Compound, Symmetry, System, Theory, Remark, Result, experiment
Na2CuP (sodium copper phosphide), "Cmcm, no. 63", -, r2SCAN, -, formation energy per atom -0.47 eV atom⁻¹, -
SnSi2O6, "C2/c, no. 15", -, DD-r2SCANH with spin-orbit coupling, -, calculated band gap 7.42 eV, -
AlTaO4, C2/m, -, DD-RSH-CAM with spin-orbit coupling, -, calculated band gap 7.48 eV, -
Zr-Zn compound Zr3Zn, "I4/mmm, no. 139", (112)-oriented surface, PBEsol, -, electron work function 4.11 eV, -
Cr2Ta2O11 (chromium tantalum oxide), "R-3m, no. 166", -, r2SCAN+U+rVV10, -, exfoliation energy normalised by in-plane area 23.8 meV/Å², -
LaPr17Dy6O36, P1, -, GW (G0W0 from r2SCAN), 4f levels left out, calculated band gap 5.82 eV, -
Zr-Nb-Ga compound ZrNb7Ga24, "P4/mmm, no. 123", -, r2SCAN, -, magnetic moment per atom 0.00 Bohr magnetons per atom, -
AgZn2BO4, I-42m, -, r2SCAN, -, formation energy per atom -1.63 eV atom⁻¹, -
MgTa2O6, P42/mnm, no spin, r2SCAN, -, calculated band gap 3.40 eV, MgTa2O6 (P42/mnm): band gap = 4.28 eV (absorption edge in optical transmission)
pyrophanite (MnTiO3), "R-3, no. 148", (0001)-oriented surface, r2SCAN+U, -, E_ads(H) on an anion 0.90 eV, -
SrRu2P2, I4/mmm, -, r2SCAN, -, cell volume per atom 18.4 Å³ per atom, -
Cr2SiO4, "Fddd, no. 70", -, r2SCAN, -, elongation of the equilibrium morphology 1.08; flatness of the minimum-surface-energy crystal shape 1.36; dominant facet family's share of the equilibrium crystal shape (ECS) area 77 %; mean specific surface energy of the Wulff polyhedron 0.90 J/m²; formation energy of a 5-nanometer particle -2.259 eV atom⁻¹; Wulff crystal sphericity 0.88, -
alpha-Ti3AlC2, -, neutral Al vacancy defect (Vac_Al), r2SCAN, -, ΔM_tot per vacancy 0.00 μB, -
Fe3Co4Ge2, P-3m1, (10-10) surface, r2SCAN, -, E_surf 2.15 J/m², -
CsSn4O8, I4/m, -, r2SCAN, the crystal is unstable, ΔE for O2 release 3.66 eV per molecule, -
Ga2Ge2O7, "P2_1/c, no. 14", -, HSE06, -, magnetic moment per atom 0.00 Bohr magnetons per atom, -
ZrH2As2O6, "P-3m1, no. 164", -, r2SCAN+D4, -, D_calc 3.80 g cm⁻³; decomposition energy (negative if stable) 222 meV atom⁻¹, -
HoFe3Ge2 (holmium iron germanide), "P6_3/mmc, no. 194", -, r2SCAN, -, mean formation energy of a set of vacancies 1.34 eV, -
Mg2FeIr5B2, P4/mbm, -, r2SCAN, -, K0 239 GPa, -
Y4AgTe (yttrium silver telluride), "P2_1/m, no. 11", -, r2SCAN+rVV10, -, formation energy per atom -0.61 eV atom⁻¹, -
Tl3NdS3 (thallium neodymium sulfide), "P2_1/m, no. 11", -, r2SCAN+rVV10, 4f moments left out, magnetic moment per atom 0.00 Bohr magnetons per atom, -
(301)-oriented La4Ge2Bi surface, "I-42d, no. 122", -, r2SCAN+rVV10, -, E_surf 1.03 J/m², -
Ba4In6O13, Iba2, -, "HSE06 with spin-orbit coupling where it matters, over all directions", -, CBM effective mass 0.31 mₑ, -
Mn-Co-Al compound MnCo2Al4, "R-3m, no. 166", -, r2SCAN, -, D_calc 5.03 g cm⁻³; decomposition energy (negative if stable) 21 meV atom⁻¹; cohesive energy per atom 4.28 eV atom⁻¹; electronic DOS g(EF) 0.33 per eV per atom, -
Li-Mg-Hg compound Li4MgHg, "P2_1/m, no. 11", (012)-oriented surface, r2SCAN, -, E_surf 0.65 J/m², -
GdSnSbO6, "P312, no. 149", -, r2SCAN, -, D_calc 6.80 g cm⁻³; decomposition energy (negative if stable) 18 meV atom⁻¹; cohesive energy per atom 5.31 eV atom⁻¹, -
CuBe2GaS4 (copper beryllium gallium sulfide), "I-42m, no. 121", -, r2SCAN+rVV10, -, K0 95 GPa, -
Ca3Zr2O7 (calcium zirconium oxide), "Cmc2_1, no. 36", -, G0W0 from r2SCAN, -, calculated G0W0 band gap 6.36 eV, -
BaIr, R-3m, -, r2SCAN+rVV10, -, D_calc 7.70 g cm⁻³; decomposition energy (negative if stable) 37 meV atom⁻¹; cohesive energy per atom 5.16 eV atom⁻¹; electronic DOS g(EF) 0.67 per eV per atom, -
Au32TeS15, P-43m, -, B3LYP, -, magnetic moment per atom 0.00 Bohr magnetons per atom, -
Ca3MoO6 (calcium molybdenum oxide), "P2_1/c, no. 14", -, r2SCAN, -, D_calc 4.06 g cm⁻³; decomposition energy (negative if stable) 8 meV atom⁻¹; cohesive energy per atom 5.82 eV atom⁻¹, -
Ag2TeF6, P42/mnm, -, r2SCAN+rVV10, -, cell volume per atom 16.8 Å³ per atom, -